First-principles data

formula & space group & system & observed & functional & remark & cell volume per atom [Å3/atom] \\
\hline
HfLi$_2$AgAuHg & Pm, #6 & 1/1 superlattice & - & r2SCAN & - & 18.0 \\
NbRu$_2$Al & P4/mmm, #123 & - & NbRu2Al (Fm-3m): volume = 14.43 Å³/atom (diffraction) & PBEsol & - & 14.3 \\
Mn$_2$Co$_2$SiGe & P$\bar{6}$m2, #187 & 1/1 superlattice & - & r2SCAN & doubtful & 12.3 \\
LaGaSe$_2$ & Pmn2$_1$, #31 & - & - & TPSS & - & 24.9 \\